DFT results

DFT (r2SCAN) gives the (110) face of HZO (space group Cmmm) a surface energy of 1.4 J/m2. r2SCAN+rVV10 gives Cs₃Nb₉Sb₇ (space group P-6m2) (treated as non-magnetic) a density of 6.58 g/cm³, a cohesive energy of 4.72 eV/atom and a states at Fermi level of 0.65 per eV per atom. DFT (r2SCAN) gives Hf₈Si₅P₄S (space group Cmcm) a magnetic moment of 0.0 μB/atom. DFT (r2SCAN) predicts that Mo₃Ga₂N₂ (space group P-6m2) has a magnetic moment of 0.0 μB/atom. the study of a defect (r2SCAN+rVV10, against HSE06's band edges, with one trapped carrier's self-interaction removed) predicts that lithium replacing beryllium (Li_Be) in KBeAlTe₃ (space group C2/c) has a defect's formation energy in mid-gap, under the growth that favours it of -0.38 eV. HSEsol gives CaHf₂SiO₇ (space group Cmcm) a volume of 11 Å³/atom. r2SCAN+U predicts that Al₃VO₆ (space group C2) has a bulk modulus of 196 GPa. r2SCAN, harmonic gives PrMnB₄ (space group I4/mmm) a lowest optical phonon at Γ (negative if imaginary) by r2SCAN of 108 cm⁻¹, a highest phonon at Γ without the LO shift by r2SCAN of 965 cm⁻¹, a lowest phonon among the waves that double the cell (negative if imaginary) by r2SCAN of 106 cm⁻¹, a most imaginary phonon (negative, or 0 if there is none) by r2SCAN of 0 cm⁻¹, a top of the phonon spectrum by r2SCAN of 965 cm⁻¹ and a mean phonon frequency by r2SCAN of 458 cm⁻¹. DFT (r2SCAN) predicts that the (151) face of ZrAlSi (space group Cmcm) has a surface energy of 1.4 J/m2. band alignment (HSE06, as a correction to r2SCAN) gives the (001) surface of LaNbO4 (space group I41/a) (against: InP) a barrier for electrons from InP by HSE06 of 1.92 eV, a barrier for holes from InP by HSE06 of 2.50 eV and a limiting barrier from InP by HSE06 at the most stable face of 1.92 eV. hybrid DFT (HSE06) predicts that TiSn₂O₄ (space group P4₂/mbc) has a theoretical band gap of 2.0 eV. Experiment gives it a band gap of 1.5 eV (powder, surface photovoltage spectroscopy). r2SCAN+rVV10 predicts that KGaTi₂O₆ (space group Cmcm) has a volume of 13 Å³/atom. DFT (r2SCAN) predicts that RbLaZnTe₃ (space group Cmcm) has a density of 4.94 g/cm³, an energy above competing phases of 13 meV/atom and a cohesive energy of 3.51 eV/atom. DFT (r2SCAN) gives ScNi4Ge (space group Cccm) a bulk modulus of 174 GPa. the study of doping limits (r2SCAN+rVV10, against HSE06's band edges) predicts that tin(II) selenide (space group R3m) has a p-type doping limit above the valence-band top of -0.62 eV and a n-type doping limit below the conduction-band bottom of 0.18 eV. a learned potential, on a structure that the potential relaxed and DFT didn't gives Cu4Te5Se (space group Pmmn) a volume by a learned potential, on a structure that it relaxed and DFT didn't of 23.44 Å³ per atom, a formation energy by a learned potential, on a structure that it relaxed and DFT didn't of -0.026 eV per atom and an energy above rivals by a learned potential, on a structure that it relaxed and DFT didn't of 80 meV per atom. hybrid DFT (HSE06) predicts that PdZrO₄ (space group P2/c) has a theoretical least direct gap of 2.40 eV. DFT (r2SCAN) predicts that Ti6InGa (space group P-6m2) has a density of 5.69 g/cm³, an energy above competing phases of 24 meV/atom, a cohesive energy of 4.42 eV/atom and a states at Fermi level of 0.45 per eV per atom. DFT (r2SCAN) predicts that the (103) surface of Ca4SiTe2 (space group I-42d) has a surface energy of 0.6 J/m2. r2SCAN+rVV10 gives Li₃Al₂SbTe₂Br₂ (space group I-4m2) a formation energy of -1.1 eV/atom. DFT (r2SCAN) gives AuHf₃₀SnC₁₅TeBr₂₈ (space group Cm) a density of 7.44 g/cm³, an energy above competing phases of 49 meV/atom, a cohesive energy of 5.90 eV/atom and a states at Fermi level of 0.15 per eV per atom. r2SCAN+rVV10 gives Mg₂Hg₈SeS₉ (space group C2) a volume of 23 Å³/atom. DFT (r2SCAN) predicts that KBaPd₆ (space group P-6m2) (remark: the magnetic order is undecided) has a magnetic moment of 0.0 μB/atom. r2SCAN+rVV10 gives Na2TlSb (space group Fm-3m) a formation energy of -0.4 eV/atom. r2SCAN+rVV10 gives cupric fluoride (space group Pnnm) a formation energy of -1.8 eV/atom. When CuF2 (P21/c) is measured, the formation enthalpy is -542.7 kJ/mol (298 K). DFT (r2SCAN) predicts that a neutral missing gadolinium atom (v_Gd) in La₄Gd₁₂Al₁₆O₄₇ (space group Pm) (Gd-rich regime) has a formation energy of 4.2 eV. DFT (r2SCAN) predicts that mercury titanate (space group P2₁/c) has an electronic permittivity by r2SCAN of 5.35. DFT (r2SCAN) predicts that NdYb₂Ag₂ (space group P4/mbm) has a volume of 27 Å³/atom. hybrid DFT (HSE06) predicts that Ti₁₂O₂₃(O₂) (space group Cm) has a formation energy of -3.1 eV/atom. hybrid DFT (HSE06) predicts that KGaPo₂ (space group I4/mcm) has a theoretical band gap of 1.0 eV. the study of doping limits (r2SCAN+rVV10, against HSE06's band edges) predicts that SbAsTeSeS (space group P21/c) has a p-type doping limit above the valence-band top of -0.05 eV. DFT (r2SCAN) gives AcSnGe (space group Cmmm) a formation energy of -0.7 eV/atom.